First-principles data

crystal; symmetry; system; functional; remark; result; experiment
Mg2Ni intermetallic; C2/m, #12; -; r²SCAN+rVV10; -; density of states N(E) averaged over approximately EF ± 0.4 eV 0.467 states/eV per atom; -
Ba6Sn2PbGe3 (barium tin lead germanide); C2, #5; -; vdW-DF2; -; density of states N(E) averaged over approximately EF ± 0.4 eV 0.476 states/eV per atom; -
Sc6As2PSe3; C2/m, #12; +2.4% uniaxial strain along [100]; HSE03; -; "density of states N(E) averaged over approximately EF ± 0.4 eV 0.346 states/eV per atom; strain energy 5.149 meV/atom; axial stress under uniaxial loading (tensile positive) 3.454 GPa"; -
NiSi2; Pnnm; -; MS-PBEl; -; density of states N(E) averaged over approximately EF ± 0.4 eV 0.302 states/eV per atom; -
ZrSe (zirconium selenide); P63/mmc, #194; -; DFT (r2SCAN); -; "density of states N(E) averaged over approximately EF ± 0.4 eV 0.379 states/eV per atom; polarization-averaged intraband plasma energy 3.304 eV; unscreened plasma energy in the basal plane 3.260 eV; c-axis unscreened plasma energy 3.388 eV; directionally averaged resistivity–mean free path product 24.95 10⁻¹⁶ Ω m²; resistivity–mean free path product in the basal plane 25.87 10⁻¹⁶ Ω m²"; -
Ti3HfAl8 intermetallic; P3m1, #156; -; BEEF-vdW; -; density of states N(E) averaged over approximately EF ± 0.4 eV 0.480 states/eV per atom; -
LaNb2Ru3 intermetallic; P4/mmm, #123; -; DFT (r2SCAN); -; "density of states N(E) averaged over approximately EF ± 0.4 eV 0.602 states/eV per atom; ω_max(Γ) of the simulation cell 266.9 cm^-1"; -
BaCdCu2O4 (barium cadmium copper oxide); Cmmm, #65; -; DFT (r2SCAN); -; "density of states N(E) averaged over approximately EF ± 0.4 eV 0.353 states/eV per atom; ω_max(Γ) of the simulation cell 567.4 cm^-1"; -
HfMn2Pt9 intermetallic; P-3m1, #164; -; DFT (LDA); -; "density of states N(E) averaged over approximately EF ± 0.4 eV 0.722 states/eV per atom; spin polarization near EF 32.78 %; maximum atom-resolved spin moment 3.609 μ_B"; -
cubic TiAl3; -; -; TM; -; density of states N(E) averaged over approximately EF ± 0.4 eV 0.552 states/eV per atom; -
LaPdGa intermetallic; Imm2, #44; -; r²SCAN+SOC; -; density of states N(E) averaged over approximately EF ± 0.4 eV 0.617 states/eV per atom; -
HfMoGe (hafnium molybdenum germanide); Pnma, #62; -; rev-vdW-DF2; -; density of states N(E) averaged over approximately EF ± 0.4 eV 0.468 states/eV per atom; -
Mg3PtPd2 intermetallic; P4/mmm, #123; -; DFT (PBEsol); -; density of states N(E) averaged over approximately EF ± 0.4 eV 0.258 states/eV per atom; -
WRh3 intermetallic; P63/mmc, #194; -; DFT (r2SCAN); -; "density of states N(E) averaged over approximately EF ± 0.4 eV 0.684 states/eV per atom; ω_max(Γ) of the simulation cell 250.9 cm^-1"; -
Cr4AlInB4 (chromium aluminum indium boride); C2/m, #12; -; DFT (LDA); -; "density of states N(E) averaged over approximately EF ± 0.4 eV 0.637 states/eV per atom; E_mix (ref. Cr2AlB2 and Cr2InB2, both Cmmm) 33.49 meV/atom"; -
Nb2Te (niobium telluride); P4/nmm, #129; -; r²SCAN+D3(BJ); -; density of states N(E) averaged over approximately EF ± 0.4 eV 0.625 states/eV per atom; -
SrCu3S3O; Pm, #6; -; hybrid DFT (HSE06); -; density of states N(E) averaged over approximately EF ± 0.4 eV 0.219 states/eV per atom; -
pyrochlore Lu2V2O7; -; +2.4% uniaxial strain along [110], other dimensions held; DFT (PBEsol); -; "density of states N(E) averaged over approximately EF ± 0.4 eV 0.481 states/eV per atom; spin polarization near EF 98.03 %; maximum atom-resolved spin moment 0.894 μ_B; strain energy 6.114 meV/atom; axial stress under uniaxial loading (tensile positive) 7.239 GPa"; unstrained Lu2V2O7 (Fd-3m): ordered moment 0.95 μB (powder, for V, 5 K, SQUID saturation moment per V)
Sc3Co6CdIn2 intermetallic; C2/m, #12; -; DFT (r2SCAN); -; "density of states N(E) averaged over approximately EF ± 0.4 eV 0.653 states/eV per atom; ω_max(Γ) of the simulation cell 265.7 cm^-1; E_mix (ref. ScCo2In and ScCo2Cd, both P4/mmm) 18.25 meV/atom"; -
TaW3Se7Te; P3m1, #156; -; HSE06+D3(BJ); -; density of states N(E) averaged over approximately EF ± 0.4 eV 0.182 states/eV per atom; -
Ru2Co3 intermetallic; C2/m, #12; -; HSEsol; -; "density of states N(E) averaged over approximately EF ± 0.4 eV 0.506 states/eV per atom; spin polarization near EF -9.41 %; maximum atom-resolved spin moment 2.092 μ_B"; -
Hf2Al intermetallic; Amm2, #38; -; WC; -; density of states N(E) averaged over approximately EF ± 0.4 eV 0.699 states/eV per atom; -
CuZnAl4 intermetallic; I41/amd, #141; -; DFT (LDA); -; density of states N(E) averaged over approximately EF ± 0.4 eV 0.264 states/eV per atom; -
Ti2TaNbCu8 intermetallic; C2/m, #12; -; hybrid DFT (HSE06); -; density of states N(E) averaged over approximately EF ± 0.4 eV 0.335 states/eV per atom; -
Ti3Sn2S5Se5; P3m1, #156; at 2 GPa; DFT (LDA); -; density of states N(E) averaged over approximately EF ± 0.4 eV 0.290 states/eV per atom; -
Sc6Li2CdGa3 intermetallic; Immm, #71; -; hybrid DFT (HSE06); -; "density of states N(E) averaged over approximately EF ± 0.4 eV 0.540 states/eV per atom; E_mix (ref. Sc2CdGa and Sc2LiGa, both Fm-3m) -8.513 meV/atom"; -
Sc4Ga7Si (scandium gallium silicide); Cm, #8; -; r²SCAN+D3(BJ); -; "density of states N(E) averaged over approximately EF ± 0.4 eV 0.546 states/eV per atom; E_mix (ref. ScSi2 and ScGa2, both Cmcm) 28.72 meV/atom"; -
CaRuO3; Cmcm; -; revTPSS; doubtful: a missing or small moment may come from starting with too little spin, or none; density of states N(E) averaged over approximately EF ± 0.4 eV 0.671 states/eV per atom; -
TaNbAu10 intermetallic; C2/m, #12; -; DFT (PBEsol); -; "density of states N(E) averaged over approximately EF ± 0.4 eV 0.711 states/eV per atom; VRH shear modulus G 34.50 GPa; Young's modulus (Voigt–Reuss–Hill average) 97.35 GPa; ω_max(Γ) of the simulation cell 171.4 cm^-1; E_mix (ref. NbAu5 and TaAu5, both Cmmm) -0.808 meV/atom; Poisson's ratio νH in the Hill approximation 0.411"; -
ZrSc; Pbcm; 2 + 2 superlattice; DFT (PBEsol); -; density of states N(E) averaged over approximately EF ± 0.4 eV 1.274 states/eV per atom; -
Ba4NiPt intermetallic; P2/m, #10; -; MGGAC; -; density of states N(E) averaged over approximately EF ± 0.4 eV 0.689 states/eV per atom; -
Sc2Ag2AlIn intermetallic; Pm, #6; -; DFT (r2SCAN); -; "density of states N(E) averaged over approximately EF ± 0.4 eV 0.638 states/eV per atom; ω_max(Γ) of the simulation cell 275.8 cm^-1; E_mix (ref. ScAgIn and ScAgAl, both P-6m2) 12.52 meV/atom"; -